Task: estimate the r2SCAN+rVV10 result for monoclinic ordered ZnSnSb1.5As0.5 (C2, No. 5).
Answer: V/N 30 A^3/atom

Task: estimate the DFT (r2SCAN) result for orthorhombic CsTiS2 (Immm, No. 71) (no spin).
Answer: V/N 32 A^3/atom

Q: What does r2SCAN+U give for Fe5O8 (P21/c)?
A: The V/N is 10 A^3/atom.

Q: What does DFT (r2SCAN) give for GdAl34BN36 (P3m1)?
A: The V/N is 11 A^3/atom.

Q: What does DFT (r2SCAN) give for tetragonal Pd6AuAl (P4/mmm, No. 123)?
A: The V/N is 15 A^3/atom.

Q: What does DFT (r2SCAN) give for MgIrSn (Fddd)?
A: The V/N is 19 A^3/atom.

Q: What does DFT (r2SCAN) give for hexagonal Sr10V6O25 (P-6, No. 174)?
A: The V/N is 16 A^3/atom.

Task: estimate the DFT (r2SCAN) result for rhombohedral ordered Ba0.75Sr0.25O (R-3m, No. 166).
Answer: V/N 20 A^3/atom

Q: What does DFT (r2SCAN) give for Sr4Sb2O (I-42d)?
A: The V/N is 40 A^3/atom.

Q: What does DFT (r2SCAN) give for AcB6 (P-6m2)?
A: The V/N is 13 A^3/atom.

Task: estimate the DFT (r2SCAN) result for triclinic KPt7CuHgSi8 (P1, No. 1).
Answer: V/N 18 A^3/atom

Q: What does hybrid DFT (HSE06) give for monoclinic iron orthoniobate (Cc, No. 9)?
A: The V/N is 11 A^3/atom.
When FeNbO4 (P2/c) is measured, the volume is 10.82 Å³/atom (diffraction).